Computed values

* SnSeTe (P3m1), at 2 GPa: PBE+D3(BJ) cell volume per atom 26.2 Å³ per atom
* ordered HgS0.8Se0.2 (Cm): DFT-PBEsol cell volume per atom 26.2 Å³ per atom
* ordered In0.5GaAl0.5O3 (Cm), at 3 GPa: DFT-PBE cell volume per atom 11.3 Å³ per atom
* TiTaC2 (P4/mmm): DFT-PBEsol cell volume per atom 10.5 Å³ per atom
* ScSbTe3 (C2): DFT (LDA) cell volume per atom 28.4 Å³ per atom
* PtPd2NiSi4 (Pm), +1.5% biaxial strain in the (001) plane: DFT (LDA) cell volume per atom 14.0 Å³ per atom
* TlLiTi4O8 (F-43m): DFT-PBE cell volume per atom 12.4 Å³ per atom
* brookite titanium dioxide (Pbca), -0.8% biaxial strain in the (010) plane: DFT-PBEsol cell volume per atom 10.6 Å³ per atom; vs observed: unstrained TiO2 (Pbca): volume 10.72 Å³/atom (diffraction)